Simulation summary

Compound, Space group, System, experiment, Method, Result
HoSnTi3, "Pmma, no. 51", -, -, r2SCAN meta-GGA, mean atomic volume 21.2 Å3/atom
Mg7Rh4Sb7, "R3, no. 146", ISPIN = 1, -, r2SCAN+rVV10, mass density 5.94 g/cm³; cohesive energy Ec 3.58 eV atom⁻¹; electronic DOS g(EF) 0.476 per eV per atom
Ga3Nb5, "I4/mcm, no. 140", -, -, DFT (PBEsol), shear modulus 84 GPa; Young's modulus 219 GPa
CrITe, "P41212, no. 92", -, -, r2SCAN+rVV10, maximum local magnetic moment 3.16 μ_B; Js 0.40 T; magnetic energy difference ΔE = E_other − EFM (lowest-energy other order) 18 meV per magnetic atom
lithium rhenate(VII), "C2/m, no. 12", -, LiReO4 (phase not stated): density = 4.61 g/cm³, r2SCAN meta-GGA, mass density 5.21 g/cm³; cohesive energy Ec 5.40 eV atom⁻¹
MoTe, "P63/m, no. 176", -, -, r2SCAN+rVV10, total magnetic moment per atom 0.00 μB per atom
CuNi3O4, "I4/mmm, no. 139", -, -, HSE06 hybrid DFT, mean atomic volume 9.2 Å3/atom
KSr3RuO6, R-3c, -, -, r2SCAN meta-GGA, calculated VBM–CBM gap 1.55 eV
Al2GeSb2, "Pmn21, no. 31", -, -, r2SCAN+rVV10, formation energy -0.16 eV atom⁻¹
RhS4V, "Cm, no. 8", -, -, r2SCAN+rVV10, mass density 4.43 g/cm³; energy relative to competing phases 46 meV per atom; cohesive energy Ec 4.64 eV atom⁻¹; electronic DOS g(EF) 0.06 per eV per atom
chromium mononitride, "P-6m2, no. 187", -, CrN (Fm-3m): volume = 8.92 Å³/atom (diffraction), r2SCAN meta-GGA, mean atomic volume 8.5 Å3/atom
(10-12)-oriented BeGaLa surface, "P-6m2, no. 187", -, -, r2SCAN meta-GGA, γ_surf 1.27 J m-2
CoAlCrBSe6, R3, -, -, r2SCAN meta-GGA, formation energy -0.54 eV atom⁻¹
Pd3Si3Ti, "C2/c, no. 15", -, -, r2SCAN meta-GGA, mass density 7.33 g/cm³; energy relative to competing phases 77 meV per atom; cohesive energy Ec 5.02 eV atom⁻¹; electronic DOS g(EF) 0.40 per eV per atom
chromium disulfide, "I-42d, no. 122", "double counting: fixed, bands: r2scan, kelvin: 600", -, "r2SCAN+DMFT at 600 K with a fixed double counting, paramagnetic", DMFT-calculated electronic gap of the paramagnet 0.0 eV; long-lived local magnetic moment (DMFT) 1.46 μ_B; equal-time local moment from DMFT 2.33 μ_B
Fe2Rh3Si, "P-3m1, no. 164", -, -, r2SCAN meta-GGA, shear modulus 58 GPa; Young's modulus 160 GPa